DFT results

C49-TiSi2, (001)-oriented surface, 7.2 Å thick layer | PBEsol | work function 4.50 eV [lab value: TiSi2 (Fddd): work function 3.95 eV]
Ti2PtPdSi2 (space group Pmn21), (100) surface, 3.8 Å film | optB86b-vdW | work function 4.66 eV
Fe2CoNi2 (space group I4/mmm), (110) surface, 7.0 Å film | r²SCAN | work function 4.59 eV
orthorhombic NiGe, (100)-oriented surface, 5.3 Å thick layer | LDA | work function 4.48 eV
Ga5W2 (space group P4/mbm, #127), (100)-oriented surface, 13.6 Å thick layer | r2SCAN+rVV10 | work function 4.75 eV
B20 NiSi, (001)-oriented surface, 4.5 Å thick layer | PW91 | work function 4.62 eV [lab value: NiSi (Pnma): work function 4.82 eV]
GeSb2Se4 (space group R-3m, #166), (11-20)-oriented surface, 5.8 Å thick layer | PBEsol | work function 5.11 eV
rammelsbergite (NiAs2), (010)-oriented surface, 11.5 Å thick layer | LDA | work function 4.91 eV
pyrite-type NiS2 (space group Pa-3, #205), (001)-oriented surface, 5.5 Å thick layer | PBEsol | work function 5.10 eV
Cu2BaAs2, (101) surface slab, around 8 Å in thickness, indices relative to the ordered structure's axes | LDA | work function 4.59 eV
Ni2Fe3 (space group R-3m, #166), (0001)-oriented surface, 4.1 Å thick layer | LDA | work function 4.53 eV
Mn2InB2 (space group Cmmm), (100) surface, 7.2 Å film | rev-vdW-DF2 (remark: doubtful) | work function 4.79 eV
NiTiSi (space group P4/nmm, #129), (100)-oriented surface, 9.0 Å thick layer | PBE | work function 4.23 eV
TlSe (space group P63/mmc), (10-10) surface, 9.0 Å film | PBE+D3(BJ) | work function 4.78 eV
AgTi2, (001) surface slab, ca. 12 Å thick, outermost titanium exchanged for zirconium | r²SCAN | work function 4.05 eV
B2 RuAl (space group Pm-3m), (110) surface, 8.4 Å film | PBEsol | work function 4.75 eV
SnS2 (space group Pa-3, #205), (110)-oriented surface, 9.0 Å thick layer | optB88-vdW | work function 5.57 eV [lab value: SnS2 (P-3m1): work function 4.81 eV (XPS secondary-electron cut-off)]
CoMo2S4 (space group C2/m, #12), (001)-oriented surface, 10.8 Å thick layer | r²SCAN | work function 5.25 eV
δ′-NbN (space group P63/mmc), (10-10) surface, 5.2 Å film | PBE | work function 3.55 eV [lab value: NbN (phase not stated): work function 3.92 eV]
OsSbS (space group P21/c, #14), (001)-oriented surface, 5.8 Å thick layer | PBE | work function 4.61 eV
PtCoGe2 (space group Pmn21, #31), (100)-oriented surface, 7.2 Å thick layer | r2SCAN+rVV10 | work function 4.78 eV
CdSc3 (space group P63/mmc, #194), (0001)-oriented surface, 7.8 Å thick layer | WC | work function 3.78 eV
Pt2GeSi (space group Pmn21), (100) surface, 7.2 Å film | PBE | work function 4.78 eV
NiCr3Sb4 (space group P-3m1, #164), (10-10)-oriented surface, 10.3 Å thick layer | PBEsol | work function 4.74 eV